ZrGeSi₂O₈ (P3m1, no. 156) by MACE-MPA-0 (machine-learned potential) → volume 21.5 Å³/atom
WTe₂ (tungsten ditelluride), two-dimensional (2D) nanosheet, -1.5% biaxial strain in its plane by LDA (remark: doubtful) → mean electron mass 0.48 m_e
Al₂MnCu (P4/mmm, no. 123) by PBE → density of states within about 0.2 eV of the Fermi level 0.400 states/eV per atom, mean Fermi velocity 4.448 10⁵ m/s, spin polarisation near the Fermi level -2.20 %, largest spin moment on one atom 2.229 μB
VNb₂TaO₈ (P2/m, no. 10), +2% uniaxial strain along [100] by PBE → uniaxial stress, positive in tension 2.816 GPa
LiCrAsBr (P3m1, no. 156), on the lattice of LiCrAsI by PBE (remark: without LO-TO splitting) → top optical phonon 282 cm-1
TiVO₄ (P2₁/c, no. 14) by SevenNet-0 (machine-learned potential) → volume 10.6 Å³/atom
elpasolite Cs₂KInF₆ (Fm-3m, no. 225), +4.5% shear strain between [110] and [001] by mBJ → calculated band gap 8.27 eV
PtNiTe2 (P-3m1), -1.5% uniaxial strain along [1-100] by LDA → density of states within about 0.2 eV of the Fermi level 0.635 states/eV per atom
Pb₂NbSnO₆ (Pmm2, no. 25) by PBE → energy of formation -1.72 eV/atom
TiV₃O₈ (Immm, no. 71) by PW91 → net moment 0.25 μB/atom
Ag₅CuSn₂ (Pm, no. 6), +1% uniaxial strain along [001], other dimensions held by PBEsol → density of states within about 0.2 eV of the Fermi level 0.264 states/eV per atom
Pb₂HfTiO₆ (R3m, no. 160) by MACE-MPA-0 (machine-learned potential) → volume 13.7 Å³/atom
In₆SbAs₅ (P3m1, no. 156) by PBEsol → volume 29.2 Å³/atom
zinc-blende AlAs (F-43m) by PBE → volume 23.6 Å³/atom; vs observed: volume = 22.67 Å³/atom (diffraction)
Ca₃Ag₃AsP₂ (P-62m, no. 189), P-62m order with 44% unlike pairs by PBEsol → volume 19.6 Å³/atom
L12 La₃In (Pm-3m, no. 221) by PBE → elastic constant C44 21.78 GPa, Poisson's ratio (Hill average) 0.292, longitudinal speed of sound in a polycrystal 3.026 km/s, transverse speed of sound in a polycrystal 1.640 km/s, elastic Debye temperature 170.3 K
half-Heusler MnPdSb (F-43m), spins alternating (111) planes by AM05 → net moment 0.00 μB/atom; vs observed: MnPdSb (C1b, F-43m): saturation moment per atom = 1.32 μB
rock-salt vanadium carbide (Fm-3m, no. 225), at 10 GPa by optB88-vdW → volume 8.8 Å³/atom; vs observed: VC (Fm-3m) at ambient pressure: volume = 9.14 Å³/atom (diffraction)
Gd2CdO2Se2 (P42/nmc) by PBE+U → net moment 0.00 μB/atom
SrTiO₃ (strontium titanate) (Amm2, no. 38), +3% uniaxial strain along [001] by B3LYP → calculated band gap 4.08 eV; vs observed: unstrained SrTiO3 (Pm-3m): band gap = 3.2 eV (bulk)
Pt₃Pd₃GeSi₂ (P-62m, no. 189) by PET-OMat-S (machine-learned potential) → elastic constant C44 63.51 GPa, Poisson's ratio (Hill average) 0.379, longitudinal speed of sound in a polycrystal 4.398 km/s, transverse speed of sound in a polycrystal 1.943 km/s, elastic Debye temperature 263.8 K
Cs2LiYF6 (Fm-3m) by r2SCAN → volume 17.1 Å³/atom
Pb₂BiNbO₆ (P4/mmm, no. 123) by r2SCAN → density of states within about 0.2 eV of the Fermi level 0.205 states/eV per atom
NaMgBO₃ (C2/c, no. 15), +1% uniaxial strain along [100] by PBE → lattice constant a 5.108 Å, lattice constant b 8.854 Å, lattice constant c 5.574 Å, density 2.830 g/cm³, mean distance to the nearest neighbour 1.700 Å, shortest distance from Mg to its first shell of neighbours 2.089 Å; vs observed: NaMgBO3 (C2/c): a = 5.013, b = 8.801, c = 5.528 Å (295 K, powder X-ray diffraction, on the paper's own axes)